DFT results

Crystal & Symmetry & Case & Functional & Remark & Result & measured \\
\hline
(010)-oriented Ca$_2$MgS$_3$ surface & Immm & 13.8 Å thick layer & PBEsol & - & ionization energy 4.98 eV & - \\
tin niobate & C2/c & - & HSE06 & - & calculated band gap 2.66 eV & optical gap 2.33 eV (roughly, with about 2.45 eV in most powders from a flux, at an unstated temperature, by diffuse reflectance) \\
Ru3Pt2Ni & Cm & - & PBEsol & - & volume 13.5 Å³ per atom & - \\
Ti$_4$Cu$_3$O$_{12}$ & Im$\bar{3}$ & W dopant on a Ti site, 1 out of 8 & HSE06 & - & density of states within about 0.4 eV of the Fermi level 0.299 states/eV per atom & - \\
TiPdNi$_4$ & F$\bar{4}$3m & In dopant on a Pd site, 1 out of 4 & HSE06 & - & substitution energy -0.48 eV & - \\
BaMnRhP2 & I-4m2 & neutral antisite P on the Mn sublattice, 25-atom cell & HSE06 & - & density of states within about 0.4 eV of the Fermi level 0.361 states/eV per atom & - \\
PtCu$_3$ & P6$_3$/mmc & - & r2SCAN & - & lattice constant a 5.220 Å; lattice constant c 4.237 Å; density 12.81 g/cm³; mean distance to the nearest neighbour 2.574 Å; shortest distance between two atoms 2.563 Å & - \\
NaScAsPO$_7$ & P1 & - & BEEF-vdW & - & electron effective mass 0.84 electron masses & - \\
Sc4AgAl3 & Pmmm & neutral Sc vacancy (next to 2 Ag and 6 Al), 32-atom cell & HSE12s & - & density of states within about 0.4 eV of the Fermi level 0.487 states/eV per atom & - \\
RbTaSBr4 & C2 & neutral O interstitial, 28-atom cell, from the pure elements & r²SCAN+D3(BJ)-ATM & doubtful: it includes the strain energy of another functional's geometry & formation energy -1.08 eV & - \\
Cr12PdRh3 & Fm-3 & - & PET-OMat-S (machine-learned potential) & - & shear modulus (Hill average) 74.33 GPa; Young's modulus (Hill average) 198.8 GPa; highest zone-centre vibration of the computed cell 269.1 cm⁻¹; energy of mixing from Cr3Rh and Cr3Pd in the Pm-3n structure -1.000 meV/atom; Poisson's ratio (Hill average) 0.337; longitudinal speed of sound in a polycrystal 5.905 km/s & - \\
(10$\bar{1}$0)-oriented UOs$_2$ surface & P6$_3$/mmc & 9.3 Å thick layer & optPBE-vdW & - & density of states within about 0.2 eV of the Fermi level 2.119 states/eV per atom & - \\
Pd$_2$Cu$_3$ & C2/m & neutral Cu vacancy (site 1 of 2), 30-atom simulation cell & r2SCAN & - & density of states within about 0.4 eV of the Fermi level 0.398 states/eV per atom & - \\
Ga2AlNAs2 & Cm & (010) surface, 3.7 Å film & mBEEF & doubtful: it includes the strain energy of another functional's geometry & surface energy 0.43 J/m² & - \\
Nb$_2$WReSe$_8$ & Pmm2 & - & r²SCAN+D3(BJ) & doubtful & density of states within about 0.4 eV of the Fermi level 0.362 states/eV per atom; spin polarisation near the Fermi level -19.39 % & - \\
TiVC & I4$_1$md & - & PET-OMat-S (machine-learned potential) & - & lowest optical phonon at the zone centre (negative if imaginary) 200.0 cm⁻¹ & - \\
Y$_6$NiSb$_2$ & P$\bar{6}$2m & neutral Y vacancy (11-fold site), 27-atom simulation cell & HSE06 & doubtful & net spin moment of the cell 9.535 μB & - \\
alpha-arsenic triselenide & - & Sb dopant on a Se site (site 2 of 3), 1 out of 24 & LDA & - & calculated gap between filled and empty levels 0.203 eV & - \\
HfZr$_4$Se$_{10}$ & C2/m & 2D slab, 1-layer-thick film & rVV10 & - & formation energy -1.20 eV per atom & - \\
ZrI2Cl & Amm2 & - & r²SCANh & - & calculated gap between filled and empty levels 0.945 eV & - \\
(110)-oriented Zr$_2$Ti$_2$CrN$_5$ surface & I4/mmm & 6.6 Å thick layer & HSE06 & - & magnetic moment 0.33 μB per atom & - \\
(110)-oriented ScZrP$_2$ surface & P4/mmm & 10.5 Å thick layer & HSE12s & - & calculated band gap 0.00 eV & - \\
FeIr$_2$Pd & R$\bar{3}$m & - & PBEsol & - & volume 13.5 Å³ per atom & - \\
Ga$_5$AlAsSb$_5$ & Pm & neutral F interstitial, 24-atom simulation cell & r2SCAN & - & largest shift of a host atom 0.931 Å & - \\